Computed values

HSE06 predicts that V_Bi (q = 0) (site 2 of 3) in Bi3SbSTe5 [P1, no. 1] (supercell of 30 atoms) has a largest local magnetic moment (spin contribution) of 0.207 Bohr magnetons. GGA-PBE gives IrO2(100) [P4_2/mnm, no. 136] (d_slab = 11.2 Å) a work function φ of 6.09 eV. GGA-PBEsol gives S substituting for Cl (4-fold site) in Sc2PCl3 [P4/mmm] (16.7% S) (remark: doubtful) a density of electronic states g(E) within roughly 0.4 eV on either side of the Fermi level of 0.320 states/eV per atom. PET-OMat-S (machine-learned potential) predicts that the (11-20) surface of VBC [P-6m2] (5.5 Å film) has a surface energy γ of 1.89 J/m². PET-MAD-S 1.6 (machine-learned potential) gives the (110) surface of B2 RuAl [Pm-3m] (8.5 Å film) a surface energy γ of 2.43 J/m². r²SCAN predicts that HfVN2 [P-6m2, no. 187] has a density of electronic states g(E) within roughly 0.2 eV on either side of the Fermi level of 0.439 states/eV per atom and a Fermi velocity averaged over the Fermi surface of 3.267 10⁵ m/s. GFN1-xTB (tight binding) gives Sn2SiGe3 [Cmc2_1, no. 36] a longitudinal wave velocity of the polycrystalline aggregate of 4.564 km/s, a S-wave velocity of the polycrystalline material of 2.296 km/s and an elastic Debye temperature θD of 258.2 K. PBE+D3(BJ) gives Nb3Se2S4 [P1, no. 1] a density of electronic states g(E) within roughly 0.2 eV on either side of the Fermi level of 0.856 states/eV per atom. GGA-PBE predicts that ScTaB4 [Pmmm, no. 47] (biaxially strained by -1.5% in the (001) plane ({10-10} in parent hexagonal indices)) has a lattice parameter a of 3.053 angstrom, a cell parameter along the b axis of 3.344 angstrom and a c of 5.401 angstrom. PBEsol+D3(BJ) predicts that a sheet of Sb2Te3 [R-3m] (3 layers) has an electron affinity of 4.16 eV. GGA-PBEsol predicts that P_Se (next to 3 Sb) in a sheet of BiSbSe3 (1 of 21 replaced) has a lattice parameter a of 4.036 angstrom, a vertical height h between the lowest and highest atoms of 6.965 angstrom, an avg. dopant–NN distance (3 neighbors) of 2.627 angstrom and a ΔA_atom/A_atom of -0.999 %. SevenNet-0+D3(BJ) (machine-learned potential) gives 4H-CdI2 an atomic volume of 35.6 Å3/atom. Experimentally, CdI2 (P3m1) has a volume of 35.47 Å³/atom (diffraction). GGA-PBEsol predicts that alpha-quartz GeO2(0001) [P3_221, no. 154] (d_slab = 9.5 Å) has a surface energy γ of 0.63 J/m². GGA-PBE predicts that La2CoNi [R3m, no. 160] has an atomic volume of 26.0 Å3/atom. LDA gives PdAuSn8 [C222, no. 21] a density of electronic states g(E) within roughly 0.2 eV on either side of the Fermi level of 0.384 states/eV per atom. HSEsol gives ordered Ga0.5Sc0.5N [P-4m2, no. 115] a theoretical widest band gap in the vicinity of the Fermi level of 2.937 eV and a theoretical energy separation between the highest filled and lowest empty states of 2.937 eV. GGA-PBE predicts that w-AlN(10-10) (d_slab = 16.2 Å) (remark: doubtful: it includes the strain energy of another functional's geometry) has a surface energy γ of 2.21 J/m². GGA-PBEsol gives Ta substituting for Sc in ScNi2 [Fd-3m] (1 in 8) a density of electronic states g(E) within roughly 0.4 eV on either side of the Fermi level of 0.823 states/eV per atom. HSE06@PBE predicts that a two-dimensional crystal of ordered Mo0.5W0.5S2 [Cm, no. 8] (number of layers: 2) has a theoretical energy band gap of 1.79 eV. When Mo0.5W0.5S2 (alloy, P63/mmc) is measured, the band gap is 2.2 eV (1 layer, 300 K, scanning tunnelling spectroscopy). r²SCAN predicts that the (001) surface of ZrNi4As2 [P42/mnm] (7.4 Å film) (remark: doubtful: it includes the strain energy of another functional's geometry) has a surface energy γ of 1.74 J/m². GGA-PBE gives LiAu3 [Fmmm, no. 69] a density of electronic states g(E) within roughly 0.4 eV on either side of the Fermi level of 0.253 states/eV per atom. PBE+D3(BJ) gives CdZn4S3Te2 [R3m, no. 160] an atomic volume of 24.2 Å3/atom. LDA predicts that SrCa2AsBr3 [P4/mmm] has a direction-averaged hole mass mh (harmonic mean) of 0.277 m_e, a shear modulus (VRH average) of 24.57 GPa, a VRH-averaged elastic modulus E of 61.32 GPa, an energy relative to the composition-weighted average of Ca3AsBr3 and Sr3AsBr3 in their Pm-3m forms of 19.67 meV atom⁻¹, a polycrystalline Poisson's ratio ν (Hill average) of 0.248 and a longitudinal wave velocity of the polycrystalline aggregate of 4.330 km/s. LDA gives the (010) surface of TaW [Cmme] (11.5 Å film) a work function φ of 5.05 eV. r²SCAN gives Mg_In in Sc2InN3 [P-3m1, no. 164] (+3% (0001) biaxial strain ({111} of the parent cubic lattice), 1 out of 4 replaced) (remark: doubtful: it includes the strain energy of another functional's geometry) a substitution energy E_sub of -0.91 eV. r²SCAN gives ordered Sn0.25Si0.75(100) [Pmma, no. 51] (H-terminated 7.9 Å slab) an IP of 4.80 eV. LDA gives YAl2GaN4 [P2/m, no. 10] a direction-averaged hole mass mh (harmonic mean) of 0.414 m_e. LDA predicts that NaLiTaNbO6 [R3, no. 146] (remark: doubtful: it includes the strain energy of another functional's geometry) has an energy relative to the composition-weighted average of NaLiNb2O6 and NaLiTa2O6 in their R3 forms of 1.867 meV atom⁻¹. GGA-PBEsol gives MnFeB2 [Pmn21] a net magnetization of 0.77 μB per atom. When MnFeB2 (alloy, Pnma) is measured, the saturation moment per atom is 0.6816 μB (magnetometry). MACE-MPA-0 (machine-learned potential) predicts that CuInSnGeO6 [R3, no. 146] has a bulk modulus B0 of 125 GPa. GGA-PBE gives a neutral Mg-on-Zn antisite (site 1 of 2) in MgZn2O3 [P3m1] (under +0.75% of biaxial strain in the (0001) plane ({111} on the underlying cubic axes), 24-atom cell) an average outward relaxation of the first-neighbor shell around the defect of -0.020 angstrom and a maximum displacement of a host atom from its unrelaxed position of 0.036 angstrom. PBE+D3(BJ) predicts that a two-dimensional crystal of ordered In0.5Ga0.5S [R3m, no. 160] (number of layers: 4) has a mean nearest-neighbour distance of 2.442 angstrom, a vertical height h between the lowest and highest atoms of 28.61 angstrom and an average interlayer distance d of 7.891 angstrom.